DFT-LDA predicts that a neutral Ge vacancy (VGe) in MgGe2Br6 (P-3m1, No. 164) (36-atom simulation cell) has a calculated widest gap near the Fermi level of 1.660 eV and a calculated gap between filled and empty levels of 0.167 eV.
PBE0 predicts that InGa2P3 (P3m1, No. 156) has a calculated widest gap near the Fermi level of 2.642 eV and a calculated gap between filled and empty levels of 2.642 eV.
HSE06@PBE predicts that a neutral Ga-on-In antisite (GaIn) in In2GaAlO6 (P-6m2, No. 187) (30-atom simulation cell) has a calculated widest gap near the Fermi level of 3.345 eV and a calculated gap between filled and empty levels of 3.345 eV.
PBE0 predicts that Rh2O3(II)-type indium oxide has a calculated widest gap near the Fermi level of 3.194 eV and a calculated gap between filled and empty levels of 3.194 eV. Measurements on In2O3 (Ia-3) find a band gap of 2.95 eV (ceramic, diffuse reflectance).
DFT-LDA predicts that Cd at the Al position (CdAl) in InAlSb2 (R3m, No. 160) (1 of 7 replaced) has a calculated widest gap near the Fermi level of 0.424 eV and a calculated gap between filled and empty levels of 0.000 eV.
PBE0 gives LaYO3 (lanthanum yttrium oxide) (P2/m, No. 10) a calculated widest gap near the Fermi level of 5.952 eV and a calculated gap between filled and empty levels of 5.952 eV.
DFT (PBEsol) predicts that a neutral Li vacancy (VLi) in ilmenite lithium niobate (40-atom simulation cell) has a calculated widest gap near the Fermi level of 3.886 eV and a calculated gap between filled and empty levels of 0.000 eV. As measured, undoped LiNbO3 (ferroelectric, R3c) has an optical gap of 3.78 eV (direct, optical absorption).
HSE06@PBE predicts that a neutral Mg-on-Zn antisite in MgZn3O4 (P-43m) (32-atom cell) has a calculated widest gap near the Fermi level of 3.114 eV and a calculated gap between filled and empty levels of 3.114 eV. In the lab, Mg0.25Zn0.75O (alloy, wurtzite, P63mc) shows a band gap of 3.8 eV (film, 300 K, optical absorption).
r2SCAN meta-GGA gives a neutral B vacancy in B2PN (P-4m2) (32-atom cell) a calculated widest gap near the Fermi level of 0.475 eV and a calculated gap between filled and empty levels of 0.000 eV.
LAK gives S substituting for N (site 3 of 3) in BaSi6N8 (Imm2) (1 in 16) a calculated widest gap near the Fermi level of 2.868 eV and a calculated gap between filled and empty levels of 0.701 eV.
HSEsol gives a neutral Mg-on-Ca antisite (MgCa) (6-fold site) in Ca2Mg4AsBi3 (P3m1, No. 156) (30-atom simulation cell) a calculated widest gap near the Fermi level of 0.784 eV and a calculated gap between filled and empty levels of 0.784 eV.
HSE06@PBE predicts that a neutral O vacancy (VO) (4-fold site) in SnSiO4 (Cmmm, No. 65) (24-atom simulation cell) has a calculated widest gap near the Fermi level of 3.438 eV and a calculated gap between filled and empty levels of 3.438 eV.
DFT (PBEsol) predicts that Te at the I position (TeI) in NaI (sodium iodide) (Fm-3m, No. 225) (1 of 16 replaced) has a calculated widest gap near the Fermi level of 2.939 eV and a calculated gap between filled and empty levels of 0.000 eV. Experiment gives undoped NaI (Fm-3m) a band gap of 5.9 eV.
HSE06 hybrid DFT predicts that a neutral Pt-on-Se antisite (site 2 of 2) in Pt4TeS3Se4 (P3) (36-atom cell) has a calculated widest gap near the Fermi level of 0.626 eV and a calculated gap between filled and empty levels of 0.626 eV.
r2SCAN meta-GGA gives AgFeC2O6 (R-3, No. 148) (remark: not the ground state) a calculated widest gap near the Fermi level of 0.917 eV and a calculated gap between filled and empty levels of 0.917 eV.
vdW-DF-cx predicts that C-type lanthanum oxide has a calculated widest gap near the Fermi level of 3.544 eV and a calculated gap between filled and empty levels of 3.544 eV. Experimentally, La2O3 (C-form, Ia-3) has an optical gap of 5.6 eV (film, onset of strong absorption, UV absorption edge).